DFT results

With r²SCAN, we obtain for CuI [Pnma] a volume of 26.9 Å³/atom. When CuI (F-43m) is measured, the volume is 29.08 Å³/atom (diffraction).
With r2SCAN+rVV10, we obtain for AgRhMg2Sb2 [P-4m2] a volume of 21.1 Å³/atom.
With vdW-DF3-opt2, we obtain for W17TiS36 [P-6m2] a volume of 17.9 Å³/atom.
Calculations on Hf3Si2N6 [R-3m] with r²SCAN yield a volume of 11.3 Å³/atom.